Calculated properties

compound	symmetry	system	method	remark	result	expt.
I$_2$Br	C2	-0.5% [100] uniaxial strain	rev-vdW-DF2	-	mean atomic volume 39.0 Å³/atom	-
RhAgGeS$_4$	Imma	-	SCAN	doubtful: it includes the strain energy of another functional's geometry	formation energy per atom -0.51 eV atom⁻¹	-
C$_5$H$_4$N$_2$O$_3$Se$_2$	P$\bar{1}$	constrained to the C$_5$H$_4$N$_2$O$_3$S$_2$ lattice	mTASK	-	calculated lowest direct band-gap energy E$_{dir}$ 3.096 eV	-
Ag$_2$BeSiTeSe$_3$	P1	-	BEEF-vdW	doubtful: it includes the strain energy of another functional's geometry	formation energy per atom -0.28 eV atom⁻¹	-
Heusler AlRu$_2$Ti	Fm$\bar{3}$m	-	r2SCAN	-	electronic DOS in a window of about ±0.2 eV centered on the Fermi energy 0.884 states/eV per atom; mean Fermi velocity ⟨v$_F$⟩ 3.450 10⁵ m/s; Hill shear modulus 100.9 GPa; VRH-averaged elastic modulus E 263.5 GPa; elastic stiffness coefficient c$_{11}$ 364.4 GPa; elastic stiffness coefficient c$_{12}$ 156.8 GPa	-
Sn$_3$NbS$_2$Se$_6$	P2/m	-1.5% [001] uniaxial strain	r2SCAN+rVV10	-	mean atomic volume 24.8 Å³/atom	-
HfWO5	C2/m	+0.5% uniaxial strain along [001]	r2SCAN	-	mean atomic volume 14.1 Å³/atom	-
Be2Zn5Se2Te5	R3m	-	PET-OMat-S (machine-learned potential)	-	Hill shear modulus 24.80 GPa; VRH-averaged elastic modulus E 63.59 GPa; elastic stiffness coefficient c$_{11}$ 82.74 GPa; elastic stiffness coefficient c$_{12}$ 32.55 GPa; elastic stiffness coefficient c$_{13}$ 26.54 GPa; elastic stiffness coefficient c$_{33}$ 101.3 GPa	-
ZnSn$_3$S$_4$	Pm$\bar{3}$m	-	LDA	-	frequency of the lowest Γ-point optical mode (negative values denote imaginary frequencies) -103.3 1/cm	-
Li2CaPH	Cmcm	-	r2SCAN	-	ρ$_{calc}$ 1.919 g/cm^3; average nearest-neighbor distance 2.133 angstrom; cell length a 3.977 angstrom; b lattice parameter 10.39 angstrom; c-axis lattice parameter 7.196 angstrom; ⟨d$_{NN}$⟩ (Ca site, 4-fold coordination) 2.755 angstrom	-
Pb$_5$Se$_2$I$_6$	C2/m	-	r2SCAN+rVV10	-	mean atomic volume 37.0 Å³/atom	-
ordered Hg$_{0.4}$Zn$_{0.6}$Se$_{0.8}$Te$_{0.2}$	R3m	pressure: 4 GPa	r2SCAN+D4	-	calculated energy band gap 0.27 eV	-
UO$_2$Br	Cmcm	-	optB86b-vdW+U	-	magnetic moment per atom 0.25 μ_B/atom	-
RhCoTiSi	Cmmm	pressure: 5 GPa	PBEsol	-	electronic DOS in a window of about ±0.4 eV centered on the Fermi energy 0.642 states/eV per atom	-
InGa4N2As3	R3m	-	r2SCAN	-	formation energy per atom -0.10 eV atom⁻¹	-
PdCr	P4/mmm	-	WC	-	electronic DOS in a window of about ±0.4 eV centered on the Fermi energy 1.164 states/eV per atom; largest single-site spin moment (m$_{max}$) 2.127 Bohr magnetons	-
BaLiBi	P63/mmc	+1.8% shear strain between [0001] and [1-100]	HSE06	-	average nearest-neighbor distance 3.142 angstrom; minimum first-shell coordination distance d$_{min}$ of Li 2.883 angstrom; longest Li bond length in the first coordination shell 2.884 angstrom	-
Ni$_2$B	P6$_3$/mmc	-	r2SCAN	-	bulk modulus B 214 GPa	Ni2B (I4/mcm): bulk modulus 236.8 GPa (powder, high-pressure X-ray diffraction)
ordered TlBr$_{0.8}$I$_{0.2}$	C2/m	-	PBEsol	-	formation energy per atom -0.85 eV atom⁻¹	-
C4H16Cl6N2Pt	Immm	-1.6% uniaxial strain along [100]	GW (G0W0@r2SCAN)	-	calculated energy band gap 5.00 eV	-
La3NbO7	Pnma	-	PBEsol	-	cell length a 7.709 angstrom; b lattice parameter 11.08 angstrom; c-axis lattice parameter 7.622 angstrom; ρ$_{calc}$ 6.343 g/cm^3; average nearest-neighbor distance 2.147 angstrom	a = 7.747, b = 11.149, c = 7.611 Å (diffraction, on the paper's own axes)
Hf9Ni11	I4/m	-	HSE12s	-	calculated energy band gap 0.00 eV	-
WNiSe$_4$	P2/c	-	SevenNet-l3i5 (machine-learned potential)	-	mean atomic volume 19.2 Å³/atom	-
Pd$_8$MoV	P4/m	constrained to the VMoNi$_8$ lattice	r2SCAN	-	bulk modulus B 730 GPa	-